First-principles data

crystal, symmetry, case, theory, remark, result, experimental value
SiGe, "Imm2, orthorhombic", -, SevenNet-l3i5 (machine-learned potential), -, θD^el 377.6 K, -
Hg2Cd4S5Te, "P3m1, trigonal", -, Stillinger-Weber (force field), -, average volume per atom 26 Å³ per atom, -
CoMo3, "Pm-3n, cubic", -, PBEsol, doubtful, electronic density of states near the Fermi level (within about 0.2 eV) 1.139 states/eV per atom, -
Co2W2Ta, "I4/mmm, tetragonal", -, EAM (force field), -, average volume per atom 15 Å³ per atom, -
Pd2GeSi, "P21, monoclinic", -1.2% equibiaxial strain in (001), PBEsol, -, average volume per atom 15 Å³ per atom, -
Ga2Pt2TiSr, "Imm2, orthorhombic", P = 1 GPa, PBE, -, electronic density of states near the Fermi level (within about 0.2 eV) 0.696 states/eV per atom, -
VW2N3, "P-6, hexagonal", in the Ta2VN3 lattice, optB88-vdW, doubtful, magnetic moment per atom 0.1 Bohr magnetons per atom, -
tetragonal chromium monoboride, -, uniaxial [100] strain of -1%, rev-vdW-DF2, -, computed band gap 0.0 eV, "unstrained CrB (orthorhombic, Bf type, Cmcm): band gap 0 eV (metallic, no gap)"
K5CsS6, Amm2, -, r2SCAN, doubtful, mh* (harmonic average over directions) 2.929 m_0, -
ZrPN3, "Amm2, orthorhombic", -, r2SCAN, -, average volume per atom 15 Å³ per atom, -
Al2Nb3TiC2, "P3m1, trigonal", +1.2% equibiaxial strain in (0001), PBEsol, -, unit cell dimension a 3.106 Å; unit cell dimension c 13.72 Å; mass per unit volume 5.859 g cm⁻³; mean NN distance 2.329 Å; shortest Nb nearest-neighbour distance 2.165 Å; distance from Nb to its farthest first-shell neighbor 2.185 Å, -
SnSiO4, "Cmmm, orthorhombic", -, r2SCAN, -, lowest zone-centre optic mode frequency (negative when imaginary) 149.3 1/cm, -
CoC2N2S2, -, "2D slab, +6% in-plane uniaxial strain perpendicular to the shortest lattice vector, other dimensions fixed", HSE03, -, maximum site-projected spin moment 0.930 Bohr magnetons, -
TiFeNiO5, "Amm2, orthorhombic", -, PBEsol, -, mass per unit volume 4.908 g cm⁻³; mean NN distance 1.866 Å; unit cell dimension a 9.472 Å; lattice parameter b 3.673 Å; unit cell dimension c 9.428 Å; average distance from the Ni site to its 6 nearest neighbors 1.954 Å, -
TaTiBa2O6, "P4/mmm, tetragonal", -, SevenNet-0 (machine-learned potential), -, lowest zone-centre optic mode frequency (negative when imaginary) 88.55 1/cm, -
GeSc2Se2Te2, "Imm2, orthorhombic", P = 2 GPa, PBE, -, distance from Ge to its farthest first-shell neighbor 3.101 Å; ΔV/V -3.667 %, -
NbVS4, "Cmmm, orthorhombic", +3% equibiaxial strain in (001), PBE, -, average volume per atom 20 Å³ per atom, -
K5Cl4I, "P4/mmm, tetragonal", -, PBE, -, lowest zone-centre optic mode frequency (negative when imaginary) -38.80 1/cm, -
MnCdCl4, -, 2D slab, PBE, -, conduction band minimum below the vacuum level 4.2 eV, -
PtSnS2Se2, "C2/m, monoclinic", -, LDA (VWN), -, electronic density of states near the Fermi level (within about 0.2 eV) 0.071 states/eV per atom, -
Pb2ZrTiO6 (PZT 50/50), "I4mm, tetragonal", -, PBEsol, doubtful, electron band mass 0.82 m_0, -
ReSSe, -, "sheet, on the lattice of WSSe", PBE, doubtful, electron work function 4.1 eV, -
Cd5SeTe4, "Imm2, orthorhombic", -, r2SCAN, -, electron band mass 0.09 m_0, -
GeO2, P63/mmc, -, SevenNet-l3i5 (machine-learned potential), -, average volume per atom 21 Å³ per atom, GeO2 (P42/mnm): volume 9.23 Å³/atom (diffraction)
Mg5ZnO6, P2/m, -, rigid-ion Morse (force field), -, average volume per atom 9 Å³ per atom, -
AlScYN3, "Imm2, orthorhombic", -, PW91, -, computed band gap 0.5 eV, -
Ti3Si3N8, Pm, -, HSEsol, -, computed band gap 2.8 eV, -
Ta2LuScO8, "P2, monoclinic", -, PBE, -, electron band mass 1.86 m_0, -
PbRuBa2O6, "P4/mmm, tetragonal", uniaxial [100] strain of +3.6%, PBEsol, -, average volume per atom 15 Å³ per atom, -
Ga3ScN4, "Pm-3m, cubic", +1% equibiaxial strain in (110), GFN1-xTB (tight binding), without LO-TO splitting, maximum zone-center phonon frequency (no LO-TO splitting) 404 1/cm, -
SnSi3CGe3, Cm, +1.5% uniaxial strain along [010], PBE, -, elastic strain energy 1.744 meV per atom; axial stress under uniaxial loading (tensile positive) 1.875 GPa, -
Mg6S5Se, "P3m1, trigonal", -, AM05, -, electron band mass 0.25 m_0, -